DFT results

| Crystal | Symmetry | System | Method | Shear modulus G [GPa] | Young's modulus of elasticity [GPa] | measured |
|---|---|---|---|---|---|---|
| O2 Sn1 | I-42d | - | DFT-r2SCAN | 6 | 16 | O2 Sn1 (P42/mnm): shear modulus 101.7 GPa, Young's modulus 233 GPa |
| Th1 Zn3 | P63/mmc | - | DFT-r2SCAN | 27.8 | 75.7 | - |
| CaY2Te2Se2 | P2/m | - | DFT-r2SCAN | 26 | 65 | - |
| half-Heusler HfIrBi | F-43m | - | r²SCAN+rVV10 | 64 | 169 | - |
| As2 Fe4 Zr1 | Pnnm | - | DFT-r2SCAN | 55 | 146 | - |
| Ge1 S8 V4 | F-43m | - | DFT-r2SCAN | 46 | 111 | - |
| Fe9 Ga7 O24 | P1 | - | DFT-r2SCAN | 75 | 198 | - |
| Co1 Ge2 Mg1 O6 | C2/c | - | r²SCAN+U | 66 | 170 | - |
| Co4 Fe5 Ge1 | R-3m | - | DFT-r2SCAN | 113 | 287 | - |
| Cl1 Na3 O1 | Pm-3m | - | DFT-r2SCAN | 26 | 63 | - |
| CaAl4O7 | C2/c | - | DFT-r2SCAN | 49 | 129 | - |
| Hf1 O6 V2 | P42/mnm | - | r²SCAN+U | 116 | 300 | - |
| In1 O4 Ru1 | P2/c | - | DFT-r2SCAN | 75 | 199 | - |
| CuRh2O4 | I41/amd | - | DFT-r2SCAN | 48 | 131 | - |
| defect chalcopyrite CdGa2Te4 | I-4 | - | r²SCAN+rVV10 | 18 | 46 | - |
| C6H6O8N4 | P21/c | - | r²SCAN+rVV10 | 6 | 17 | - |
| Fe4 Hf1 Mn1 | F-43m | - | DFT-r2SCAN | 78 | 196 | - |
| Ba4 C4 F2 Mg1 N8 | P21/c | - | DFT-r2SCAN | 26 | 68 | - |
| Ba3 Bi1 O6 | P21/c | - | r²SCAN+rVV10 | 27 | 74 | - |
| Si1 Th1 | Cmcm | NM calculation | DFT-r2SCAN | 31.3 | 85.2 | - |
| triclinic Ag2Mo2O7 | - | - | r²SCAN+U | 18 | 49 | - |
| beta-Ga2Se3 | - | - | DFT-r2SCAN | 23 | 57 | Ga2Se3 (F-43m): Young's modulus 60.5 GPa (Berkovich nanoindentation) |
| B6 P1 | R-3m | - | DFT-r2SCAN | 203 | 460 | shear modulus 205 GPa (polycrystal, derived from nanoindentation modulus and X-ray bulk modulus), Young's modulus 454 GPa (polycrystal, nanoindentation) |
| triclinic Mn4Al11 | - | NM calculation | DFT-r2SCAN | 95.4 | 234 | - |